## ordered LiTlS0.5Te1.5 (C2, no. 5)
HSEsol results
calculated band gap: 1.36 eV

## FeSi-type RuSi, -0.5% uniaxial strain along [110]
TPSSh results
calculated band gap: 0.67 eV
experimental value: unstrained RuSi (P213): band gap = 0.31 eV (activated resistivity)

## NaAuBaTeSe (P2, no. 3)
DFT-r2SCAN results
calculated band gap: 2.25 eV

## ordered Ga0.75Al0.25As0.5P0.5 (Pmm2, no. 25)
DFT-PBEsol results
calculated band gap: 1.13 eV

## KRb2CuO2 (I4/mmm, no. 139)
SOGGA results
calculated band gap: 1.03 eV

## ordered Mg0.25Cd0.75O (P-43m, no. 215)
B3PW91 results
calculated band gap: 2.11 eV

## ordered Mg0.4Cd0.2Zn0.4Se (R3m, no. 160)
DFT-r2SCAN results
calculated band gap: 1.71 eV

## MgSc2HfN4 (P2/m), +2% uniaxial strain along [100]
DFT-HSE06 results
calculated band gap: 0.69 eV

## ordered Ga0.2Al0.8N (I4/m, no. 87), +1.5% uniaxial strain along [001], other dimensions held
DFT-PBEsol results
calculated band gap: 3.14 eV

## RbCs2TeH (P4/mmm, no. 123)
DFT (LDA) results
calculated band gap: 1.54 eV

## GaAl2As3 (Cmc21, no. 36)
DFT-HSE06 results
calculated band gap: 2.06 eV

## Ta4Nb2MoW5 (I4mm, no. 107)
DFT (LDA) results
calculated band gap: 0.00 eV